DFT results

- orthorhombic Co3Ag3Sn2 (space group Pmm2, orthorhombic): DFT (PBE) calculated band gap 0.00 eV
- rhombohedral ordered In0.5Ga0.5 (space group R-3m, rhombohedral): LAK calculated band gap 0.00 eV
- tetragonal ordered Ga0.5Al0.5P0.25As0.75 (space group P-4m2, tetragonal), +1% (001) biaxial strain: r²SCAN+D3(BJ)-ATM calculated band gap 1.55 eV
- m-hafnium oxide, [001] axis strained by -3%, remaining dimensions unchanged: HSE06@PBE calculated band gap 6.13 eV [lab value: unstrained HfO2 (monoclinic, P21/c): band gap = 5.8 eV]
- rhombohedral ordered Sn0.5Ge0.5Te (space group R-3m, rhombohedral), +2.25% shear, axes [1-100] and [0001]: B3LYP calculated band gap 0.71 eV
- ilmenite-type zinc metastannate (space group R-3, rhombohedral): DFT (PBE) calculated band gap 1.57 eV [lab value: optical gap = 3.7 eV (at an unstated temperature, by optical absorption)]
- cubic lead fluoride (space group Fm-3m, cubic), +1.5% (111) biaxial strain: GW (G0W0@PBE) calculated band gap 6.21 eV [lab value: unstrained PbF2 (cubic, Fm-3m): band gap = 5.0 eV]
- CuVOSe (space group Pmm2): TPSS calculated band gap 0.00 eV
- NbW3S8 (space group Pmm2), +3.6% biaxial strain in the (010) plane, other dimensions held: r²SCAN+D3(BJ) calculated band gap 0.00 eV
- rhombohedral ordered LiCl0.5I0.5 (space group R-3m, rhombohedral): DFT (PBEsol) calculated band gap 3.19 eV
- tetragonal Cs2HgF4 (space group I4/mmm, tetragonal), pressure: 2 GPa: r2SCAN meta-GGA (remark: doubtful) calculated band gap 2.39 eV
- fcc iridium (space group Fm-3m, cubic): r2SCAN meta-GGA calculated band gap 0.00 eV [lab value: band gap = 0 eV (a metal, no gap)]
- rhombohedral Ta5Ti2C6Si (space group R3m, rhombohedral): optB88-vdW calculated band gap 0.00 eV
- cubic NaInGeF6 (space group F-43m, cubic): HSE06@PBE calculated band gap 5.13 eV
- rhombohedral InAuN2 (space group R-3m, rhombohedral): DFT (PBEsol) calculated band gap 0.00 eV
- orthorhombic GeTiO4 (space group Cmmm, orthorhombic): DFT (PBE) calculated band gap 1.25 eV